First-principles data

Co2MgO3 (#156); GGA-PBE (remark: not the ground state); volume 11.8 A^3/atom
rock-salt CdS (Fm-3m); DFT-LDA; volume 19.5 A^3/atom [experiment: CdS (F-43m): volume 24.81 Å³/atom (diffraction)]
In3PSb2 (#44), uniaxial strain ε = +0.75% along [100]; revPBE; volume 33.4 A^3/atom
cadmium metastannate (CdSnO3) (#12), biaxially strained by +1.6% in the (100) plane; MACE-MPA-0 (machine-learned potential); volume 14.4 A^3/atom
InBP2 (R3m); GGA-PBEsol; volume 17.9 A^3/atom
Pb5C3Ge2 (#156); GGA-PBEsol; volume 22.6 A^3/atom
SnPbGeSi3N8 (Pm), -1% biaxial strain in the (001) plane; PET-MAD-S 1.6 (machine-learned potential); volume 12.5 A^3/atom
W3Nb2 (#69), biaxially strained by -3% in the (001) plane; GGA-PBEsol; volume 15.8 A^3/atom